First-principles data

Within CHGNet 0.3.0 (machine-learned potential), C2 Si1 Ti1 [P63mc, no. 186] (remark: without LO-TO splitting) is found to have a highest phonon wavenumber at q = 0 (without LO–TO splitting) of 831 cm⁻¹.
Si1 W1 [P-6m2, no. 187] was studied in PET-OMat-S (machine-learned potential) (remark: without LO-TO splitting), where its highest phonon wavenumber at q = 0 (without LO–TO splitting) equals 400 cm⁻¹.
Sc3AlN4 [Cmmm] (+1% uniaxial strain along [001]) was studied in DFT (LDA) (remark: without LO-TO splitting), where its highest phonon wavenumber at q = 0 (without LO–TO splitting) equals 704 cm⁻¹.
Within rigid-ion Morse (force field), Ge1 Mg1 O3 [Cm, no. 8] (remark: without LO-TO splitting) is found to have a highest phonon wavenumber at q = 0 (without LO–TO splitting) of 917 cm⁻¹. Experimentally, Ge1 Mg1 O3 (R-3) has a highest zone-centre phonon of 719 cm⁻¹ (powder, 293 K, Raman spectroscopy).
ordered CsI0.5Br0.5 [Fm-3m, no. 225] ((001) in-plane biaxial strain of +1.6%) was studied in DFT-PBE (remark: without LO-TO splitting), where its highest phonon wavenumber at q = 0 (without LO–TO splitting) equals 59 cm⁻¹.
ordered Ta0.5Nb0.5As [Imm2, no. 44] ((001) plane strained biaxially by +1%, remaining dimensions unchanged) was studied in PET-OMat-S (machine-learned potential) (remark: without LO-TO splitting), where its highest phonon wavenumber at q = 0 (without LO–TO splitting) equals 260 cm⁻¹.
Ga1 In1 N3 Sc1 [P3m1, no. 156] (ε_[1-100] = +2.25%, uniaxial) was studied in DFT-PBE (remark: without LO-TO splitting), where its highest phonon wavenumber at q = 0 (without LO–TO splitting) equals 638 cm⁻¹.
Within PET-OMAD-S (machine-learned potential), Al1 B1 N2 [P3m1, no. 156] ((0001) in-plane biaxial strain of -1%) (remark: without LO-TO splitting) is found to have a highest phonon wavenumber at q = 0 (without LO–TO splitting) of 1150 cm⁻¹.
Within DFT-r2SCAN, beta-LiAl [Fd-3m] (remark: without LO-TO splitting) is found to have a highest phonon wavenumber at q = 0 (without LO–TO splitting) of 364 cm⁻¹.
Within MACE-MPA-0 (machine-learned potential), La5 O9 Sc1 [R3, no. 146] (remark: without LO-TO splitting) is found to have a highest phonon wavenumber at q = 0 (without LO–TO splitting) of 579 cm⁻¹.
ordered GeS0.5Te0.5 [P4/mmm, no. 123] was studied in DFT-r2SCAN (remark: without LO-TO splitting), where its highest phonon wavenumber at q = 0 (without LO–TO splitting) equals 112 cm⁻¹.
CoNi3GeSi3 [Pm] was studied in MACE-MPA-0 (machine-learned potential) (remark: without LO-TO splitting), where its highest phonon wavenumber at q = 0 (without LO–TO splitting) equals 365 cm⁻¹.
Na3OI [Pm-3m] (+2.4% biaxial strain in the (001) plane) was studied in DFT-PBE (remark: without LO-TO splitting), where its highest phonon wavenumber at q = 0 (without LO–TO splitting) equals 326 cm⁻¹.
Mo1 S4 Sn1 [P-6m2, no. 187] (ε_[0001] = +4.5%, uniaxial) was studied in PET-OMat-S+D3(BJ) (machine-learned potential) (remark: without LO-TO splitting), where its highest phonon wavenumber at q = 0 (without LO–TO splitting) equals 416 cm⁻¹.
Within DFT-PBEsol, ordered Sn0.5Ge0.25Si0.25 [P-4m2, no. 115] ((001) in-plane biaxial strain of -1%) (remark: without LO-TO splitting) is found to have a highest phonon wavenumber at q = 0 (without LO–TO splitting) of 331 cm⁻¹.
Within PBEsol+D3(BJ), hcp Cd [P63/mmc] (at 6 GPa) (remark: without LO-TO splitting) is found to have a highest phonon wavenumber at q = 0 (without LO–TO splitting) of 143 cm⁻¹.